Simulation summary

In the lab, unstrained ZnGa2O4 (Fd-3m) shows a highest zone-centre phonon of 706 cm⁻¹ (powder, Raman). ZnGa2O4 spinel (ε_[110] = +1.5%, uniaxial) was studied in HSE06 (remark: without LO-TO splitting), where its maximum zone-center phonon frequency (no LO-TO splitting) equals 710 cm⁻¹.

ZrPd2Al in #225 (lattice parameters set to ZrPd2In values) was studied in HSE12, where its lowest zone-center optical phonon frequency (negative if imaginary) equals -35.04 cm⁻¹.

Within LDA, RbCsZn2As2 in #164 is found to have a bulk modulus B of 38 GPa.

Within WC, Mg2MnHgTe4 in #156 (remark: not the ground state) is found to have a maximum local spin moment of 4.683 μ_B.

When YNi2Si2 (I4/mmm) is measured, the volume is 14.97 Å³/atom (diffraction). YNi2Si2 in #139 was studied in GGA-PBEsol, where its cell volume per atom equals 15 Å³/atom.

K2HfI6 in #148 was studied in GW (G0W0 from PBEsol), where its computed band gap equals 3.9 eV.

ordered Ta0.75Nb0.25Se2 in #166 was studied in rVV10, where its E_form equals -0.7 eV atom⁻¹.

Within GGA-PBEsol, BaSeBr in Immm is found to have an electron band mass of 0.50 m0.